Calculated properties

Crystal & Symmetry & Case & experimental value & Functional & Remark & Result \\
\hline
rhombohedral F2Lu2OSe & No. 166 & -1% isotropic strain within the (11-20) plane & - & SevenNet-l3i5 (machine-learned potential) & - & volume 14.7 Å3/atom \\
tetragonal AsLaMgO & No. 129 & - & - & r2SCAN & - & formation energy from the elements -2.26 eV per atom \\
tetragonal Ge3Ni2Ru & No. 123 & - & - & MACE-MPA-0 (machine-learned potential) & - & formation energy from the elements -0.10 eV per atom \\
rhombohedral HgS2Se2Zn3 & No. 160 & - & - & PBEsol & - & formation energy from the elements -0.57 eV per atom \\
trigonal Nb2Se6Sn & No. 164 & - & - & rev-vdW-DF2 & - & second-order elastic constant C33 41.62 GPa; second-order elastic constant C44 12.42 GPa; Poisson's ratio (Voigt–Reuss–Hill average) 0.238 \\
rhombohedral Cd3MgS2Se2 & No. 160 & - & - & r2SCAN & - & computed lowest direct bandgap 0.899 eV \\
cubic RhRuVZn & No. 216 & - & - & r2SCAN & - & density of electronic states g(E) within roughly 0.2 eV on either side of the Fermi level 0.208 states/eV per atom; average electron speed at the Fermi level 2.574 10⁵ m/s \\
tetragonal NbO4Y & No. 141 & +4.5% [100]/[001] shear strain & unstrained NbO4Y (monoclinic fergusonite, C2/c): band gap 4.56 eV (powder, 300 K, diffuse reflectance) & HSE06 & - & computed lowest direct bandgap 5.643 eV \\
orthorhombic HgMgS2 & No. 26 & - & - & PET-OMAD-S (machine-learned potential) & - & bulk modulus B0 57 GPa \\
monoclinic AgAlO8Te2 & No. 12 & - & - & r2SCAN & without LO-TO splitting & ω_max(Γ) 871 cm-1 \\
high-temperature tetragonal NbO5P & - & - & NbO5P (P4/n): volume 11.97 Å³/atom (298 K, diffraction) & r2SCAN+D3(BJ)-ATM & - & volume 12.0 Å3/atom \\
trigonal HgS3Se3Zn5 & No. 156 & - & - & PET-OMat-S+D3(BJ) (machine-learned potential) & - & formation energy from the elements -0.63 eV per atom \\
orthorhombic BaCuLaS3 & No. 63 & - & - & SevenNet-l3i5 (machine-learned potential) & - & formation energy from the elements -1.74 eV per atom \\
rhombohedral AlAs5Ga3In & No. 160 & - & - & r2SCAN+D3(BJ) & - & formation energy from the elements -0.44 eV per atom \\
hexagonal B6NbSc2 & No. 191 & - & - & PET-OMAD-S (machine-learned potential) & - & Hill shear modulus 202.4 GPa; E_Hill 455.1 GPa; second-order elastic constant C11 515.5 GPa; second-order elastic constant C12 34.53 GPa; second-order elastic constant C13 98.67 GPa; second-order elastic constant C33 336.8 GPa \\
cubic CuInSn & No. 216 & - & - & r2SCAN & - & formation energy from the elements -0.01 eV per atom \\
tetragonal AsLa2NbO8 & No. 119 & - & - & BEEF-vdW & - & volume 16.3 Å3/atom \\
monoclinic GeLiO5Ta & No. 15 & - & - & DSH+SOC & - & computed electronic band gap 6.66 eV \\
monoclinic O7Sb2Zn2 & No. 12 & - & - & r2SCAN & - & orientationally averaged effective hole mass (harmonic average) 2.735 m₀; highest Γ-point phonon frequency of the simulation cell 930.0 cm-1 \\
tetragonal Au6GaHf & No. 123 & - & - & PET-OMat-S (machine-learned potential) & doubtful: it relaxed to a cell whose proportions differ from the given one's by over 8% & formation energy from the elements -0.20 eV per atom \\
monoclinic Au2Bi2CsK2Rb & No. 6 & - & - & HSEsol & - & computed electronic band gap 1.14 eV \\
orthorhombic S2Si & No. 33 & - & - & HSE06+D3(BJ) & doubtful: it includes the strain energy of another functional's geometry & energy per atom referenced to the I-42d structure 25.14 meV/atom \\
cubic BaNbO3 & - & - & volume 13.18 Å³/atom (diffraction) & PBEsol & - & volume 13.5 Å3/atom \\
cubic HfMnRhRu & No. 216 & - & - & PBEsol+DMFT & - & maximum long-time d-shell magnetic moment in the paramagnetic phase 3.874 μB; max. instantaneous d moment 3.990 μB \\
orthorhombic Ag3Cd2 & No. 71 & - & - & vdW-DF3-opt1 & - & density of electronic states g(E) within roughly 0.2 eV on either side of the Fermi level 0.275 states/eV per atom \\
HgBiOSe & C2 & on the lattice of HgBiOS & - & PBEsol & - & εs 43.3 \\
YScO2S & P4mm & - & - & WC & - & volume 16.6 Å3/atom \\
tetragonal Mn2V & No. 139 & - & - & PBEsol & - & elastic-constant Debye temperature TD 585.4 K \\
tetragonal BiO2Y2 & No. 139 & - & - & r2SCAN & - & density of electronic states g(E) within roughly 0.2 eV on either side of the Fermi level 0.116 states/eV per atom \\
NbZr3N4 & Pmmm & - & - & HSE12s & - & computed electronic band gap 0.00 eV \\
monoclinic In2SSe2 & No. 12 & - & - & r2SCAN & doubtful & orientationally averaged effective hole mass (harmonic average) 0.671 m₀ \\
tetragonal HfNb8 & No. 139 & cell parameters taken from Nb8V & - & SevenNet-0 (machine-learned potential) & - & lowest ω_opt(Γ) (< 0 if imaginary) 69.72 cm-1 \\